1. WNiCuAl (P4mm), lattice fixed to that of TiNiCuAl: WC density of electronic states g(E) within roughly 0.2 eV on either side of the Fermi level 0.590 states/eV per atom, avg. Fermi velocity vF 4.366 10⁵ m/s
2. Tl2As2SnS6 (P-3), +1.2% biaxial strain in the (0001) plane: r2SCAN meta-GGA lattice parameter along the a axis 6.795 angstrom, unit cell dimension c 7.246 angstrom, crystallographic density Dx 4.984 g cm⁻³, mean nearest-neighbor separation 2.475 angstrom, distance from sulfur to the closest atom in its first coordination shell 2.259 angstrom, maximum first-shell bond length around sulfur 2.259 angstrom [measured: unstrained Tl2As2SnS6 (P-3): a = 6.706 Å (single crystal, 293 K, single-crystal X-ray diffraction); unstrained Tl2As2SnS6 (erniggliite, P-3): density = 5.24 g/cm³ (X-ray density)]
3. cesium strontium iodide (Cm): GGA-PBEsol atomic volume 51.7 A^3/atom
4. Hf2NbVN4 (C2/m), -0.8% [010] uniaxial strain: GGA-PBEsol calculated E_gap 0.00 eV
5. Sr2HfTiO6 (I4/m): MACE-MPA-0+D3(BJ) (machine-learned potential) lowest ω_opt(Γ) (< 0 if imaginary) -37.18 cm⁻¹
6. ferrous chloride (P4_2/mnm): PBE+U (remark: not the ground state) magnetization M 1.33 Bohr magnetons per atom [measured: FeCl2 (R-3m): saturation moment per atom = 1.467 μB (single crystal, in a saturating field, 4.2 K, saturation magnetisation above the metamagnetic transition)]
7. InBCO, freestanding sheet: PW91 lowest ω_opt(Γ) (< 0 if imaginary) 82.98 cm⁻¹
8. Ga4AlPAs4 (I-4m2): PBE+D3(BJ) reciprocal of the direction-averaged inverse hole effective mass 0.142 m₀
9. MoSSe (P-6m2), +1% uniaxial strain along [0001]: DFT-LDA E(ε) − E(0) 0.211 meV/atom, applied uniaxial stress (σ > 0 for tension) 0.473 GPa
10. BaPbSn2O6 (Pmm2), +2% biaxial strain parallel to (100), zero out-of-plane strain: SevenNet-0 (machine-learned potential) E(ε) − E(0) 10.18 meV/atom, direction-averaged in-plane stress σip (positive for tension) 5.241 GPa
11. ordered Mg0.75Zn0.25O (P4/mmm): SevenNet-l3i5+D3(BJ) (machine-learned potential) atomic volume 9.5 A^3/atom
12. SnWS5 (C2), under +1.5% shear between [010] and [100]: GGA-PBE (remark: doubtful: the cells may differ in a second way, such as a distortion that only some of them made, so their differences needn't come from the stated change) conduction-band effective mass 0.60 m₀
13. ordered Sn0.25Si0.75 (P3m1), -0.8% [11-20] uniaxial strain: GFN1-xTB (tight binding) atomic volume 24.0 A^3/atom
14. InAlNSb (P3m1): r2SCAN meta-GGA lattice parameter along the a axis 3.914 angstrom, unit cell dimension c 6.524 angstrom, crystallographic density Dx 5.325 g cm⁻³, mean nearest-neighbor separation 2.158 angstrom
15. γ-copper(I) chloride, +1.5% [110] uniaxial strain: GGA-PBE E(ε) − E(0) 0.382 meV/atom, applied uniaxial stress (σ > 0 for tension) 0.496 GPa
16. Fe2Co3PtNi2 (Pmmm), (001) biaxial strain, ε = -3%: GGA-PBEsol magnetization M 1.45 Bohr magnetons per atom
17. Mo4SSe7 (Pm), +2% uniaxial strain along [100], other dimensions held: r2SCAN+D3(BJ) mean nearest-neighbor separation 2.499 angstrom, distance from molybdenum to the closest atom in its first coordination shell 2.416 angstrom, maximum first-shell bond length around molybdenum 2.554 angstrom
18. KCdVF7 (Cmcm): PBE+U atomic volume 15.2 A^3/atom
19. InGaP2 (Cm), -0.75% uniaxial strain along [100]: GGA-PBE atomic volume 23.5 A^3/atom
20. LaFe9Ge4 (I4/mcm): GGA-PBE magnetization M 1.24 Bohr magnetons per atom
21. Li2CdSiO4 (C2/m), +2.4% biaxial strain parallel to (001), zero out-of-plane strain: GGA-PBE calculated minimum direct band gap 2.347 eV
22. AsTe (Fm-3m), +1% biaxial strain parallel to (111), zero out-of-plane strain: GGA-PBE (remark: doubtful) density of electronic states g(E) within roughly 0.2 eV on either side of the Fermi level 0.589 states/eV per atom, avg. Fermi velocity vF 14.07 10⁵ m/s
23. NbW3S8 (Pmm2), on the lattice of NbW3Se8: DFT-LDA density of electronic states g(E) within roughly 0.4 eV on either side of the Fermi level 0.264 states/eV per atom
24. WTaCSi (R3m): GGA-PBE atomic volume 13.7 A^3/atom